Simulation summary

crystal	symmetry	system	measured	method	remark	ω_max(Γ) [cm⁻¹]
Ga1 In1 N7 Sc5	R3m	-	-	PET-OMat-S+D3(BJ) (machine-learned potential)	without LO-TO splitting	652
HfTiN2S	I4mm	-1% biaxial strain in the (001) plane	-	DFT-LDA	without LO-TO splitting	702
Cd3 Hg2 S4 Te1	Imm2	under 1 GPa	-	N12	without LO-TO splitting	276
CdGaSbTe	R3m	+2.25% biaxial strain in the (0001) plane, other dimensions held	-	DFT (PBEsol)	without LO-TO splitting	189
SnBr2I2	C2/c	-	-	DFT-LDA	without LO-TO splitting	248
Cu1 Ga1 Hg2 S4	I-42m	-	-	PET-OMat-S (machine-learned potential)	without LO-TO splitting	299
KAsF4	C2	-0.75% biaxial strain in the (001) plane	-	DFT (r2SCAN)	without LO-TO splitting	619
Cu2 Hg1 Se4 Si1	I-42m	-	-	PET-OMAD-S (machine-learned potential)	without LO-TO splitting	401
Se5 Si1 Sr2	Cm	cell parameters taken from Ba2SiSe5	-	SevenNet-l3i5 (machine-learned potential)	without LO-TO splitting	436
La2RhSe	R-3m	-	-	MACE-MPA-0 (machine-learned potential)	without LO-TO splitting	128
A-type Y2O3	P-3m1	+1.5% uniaxial strain along [1-100]	unstrained Y2O3 (Ia-3): highest zone-centre phonon 592 cm⁻¹ (powder, Raman)	DFT (PBEsol)	without LO-TO splitting	507
Ga2 In2 Y1	I4/mmm	-	-	hybrid DFT (HSE06)	without LO-TO splitting	188